Computed values

* cubic KCdF3 (Pm-3m), at 6 GPa: GW (G0W0 from PBE) calculated bandgap 6.1 eV
* orthorhombic ordered Sn0.5Si0.5O2 (No. 65), +1% isotropic strain within the (010) plane: SevenNet-l3i5 (machine-learned potential) (remark: without LO-TO splitting) top zone-centre optical mode 784 cm^-1
* orthorhombic W3NbS8 (No. 25): GFN1-xTB (tight binding) density of electronic states g(E) within roughly 0.4 eV on either side of the Fermi level 0.309 states/eV per atom
* GaIn4AlTe3Se3, sheet, under an in-plane biaxial strain of -0.75%: DFT (PBEsol) (remark: doubtful) harmonic average of the effective mass of holes over crystal directions 2.957 m_e
* Sb2Te3, sheet, +2% biaxial strain in its plane: DFT-LDA lowest Γ-point phonon frequency excluding acoustic modes (imaginary reported as negative) 49.37 cm^-1
* vacancy-ordered double perovskite Cs2TeCl6, +2% isotropic strain within the (001) plane: GLLB-SC calculated minimum direct band gap 4.372 eV
* trigonal ordered Hf0.25Zr0.75N (No. 164), ordering with P-3m1 symmetry, 12% of pairs unlike: WC density of electronic states g(E) within roughly 0.4 eV on either side of the Fermi level 0.274 states/eV per atom
* orthorhombic VFeAs2 (No. 31): DFT (PBEsol) ΔH_f -0.4 eV/atom
* hexagonal FeSi (No. 194), NiAs-type before relaxation: DFT (PBE) density ρ 6.030 g/cm3, ⟨d_NN⟩ 2.371 angstrom, cell parameter a 2.755 angstrom, c-axis lattice parameter 7.035 angstrom, d_min(Fe–any atom) 2.371 angstrom [expt.: FeSi (cubic, P213): density = 6.1 g/cm³ (298 K)]
* cubic HfO2: DFT (PBEsol) cell parameter a 5.020 angstrom, density ρ 11.05 g/cm3, ⟨d_NN⟩ 2.174 angstrom [expt.: a = 5.11 Å (cubic), density = 10.43 g/cm³ (cubic)]
* orthorhombic PbHfSrBaO6 (No. 25), at the lattice parameters of BaSrHfTiO6: DFT (r2SCAN) calculated minimum direct band gap 3.252 eV
* orthorhombic ZnMn2S3 (No. 71), +4.5% [001] uniaxial strain, lateral dimensions fixed: DFT (PBEsol) (remark: not the ground state) calculated bandgap 0.0 eV
* FeB-type HfSi, sheared by +4.5% between the [001] and [010] axes: SevenNet-l3i5 (machine-learned potential) total energy per atom referenced to zero strain 6.574 meV per atom, shear stress τ 2.726 GPa
* SnSSe (P3m1): PBE+D3(BJ) calculated minimum direct band gap 0.741 eV
* orthorhombic ordered Sc0.8In0.2N (No. 71), [001] axis strained uniaxially by -1.2%: DFT (r2SCAN) cell parameter a 3.223 angstrom, cell parameter along the b axis 4.560 angstrom, c-axis lattice parameter 15.84 angstrom, density ρ 5.204 g/cm3, ⟨d_NN⟩ 2.235 angstrom, shortest N–X distance (X in the first shell) 2.210 angstrom
* rhombohedral HfFe2ZnO6 (No. 146): PBE0 calculated bandgap 4.4 eV
* rhombohedral CuSbSe2 (No. 160): DFT (r2SCAN) density of electronic states g(E) within roughly 0.2 eV on either side of the Fermi level 0.463 states/eV per atom, Fermi velocity averaged over the Fermi surface 4.142 10⁵ m/s
* MgAg2In (Fm-3m), -1.5% uniaxial strain along [111]: DFT (PBEsol) (remark: doubtful: the k-mesh, or the interpolation on it, may be too coarse) density of electronic states g(E) within roughly 0.2 eV on either side of the Fermi level 0.202 states/eV per atom, Fermi velocity averaged over the Fermi surface 14.16 10⁵ m/s
* rhombohedral HfTi4CN4 (No. 160): DFT (PBEsol) cell parameter a 3.038 angstrom, c-axis lattice parameter 37.04 angstrom, density ρ 7.372 g/cm3, ⟨d_NN⟩ 2.134 angstrom
* Sn3S2Se4, sheet: hybrid DFT (HSE06) (remark: doubtful) ionization potential 6.7 eV
* tetragonal TiPbO3, [100] axis strained uniaxially by -1.2%: DFT (PBE) (remark: without LO-TO splitting) top zone-centre optical mode 751 cm^-1 [expt.: unstrained TiPbO3 (tetragonal perovskite, P4mm): highest zone-centre phonon = 626.8 cm⁻¹ (ceramic, 300 K, unpolarised Raman)]
* tetragonal ordered PbHf0.5Zr0.5O3 (No. 123): HSE06@PBE calculated bandgap 3.5 eV
* cubic Cr4Zn3CaO12 (No. 204): PBE+U magnetic moment per atom 0.4 μB per atom
* NiO2, sheet, -1.5% biaxial strain in its plane: WC total energy per atom referenced to zero strain 5.711 meV per atom, avg. in-plane σ_2D (tension > 0) -2.866 N/m